Simulation summary

Calculations on TiPtAl2 in Pmc21 with SCAN yield an electronic density of states near the Fermi level (within about 0.2 eV) of 0.732 states/eV per atom.
Calculations on ordered Hf0.5Ti0.5Si2 in Amm2 (+0.75% axial strain in the [100] direction) with DFT (PBE) yield a mean atomic volume of 15.4 Å3/atom.
With DFT (PBEsol), we obtain for antiperovskite Sc3AlC a D_calc of 3.237 g/cc, an average nearest-neighbour interatomic distance of 2.419 angstrom, a unit cell dimension a of 4.468 angstrom and an average of the 2 shortest interatomic distances from the Sc site of 2.234 angstrom. Measurements on it find a = 4.48 Å (powder).
Calculations on MgSnS2 in P4/mmm with PET-OMat-S (machine-learned potential) yield an elastic constant C44 of 24.17 GPa, a Poisson's ratio (Voigt–Reuss–Hill average) of 0.278, a polycrystalline longitudinal sound velocity of 5.222 km/s, a S-wave velocity of the polycrystalline material of 2.896 km/s and an elastic Debye temperature θD of 343.4 K.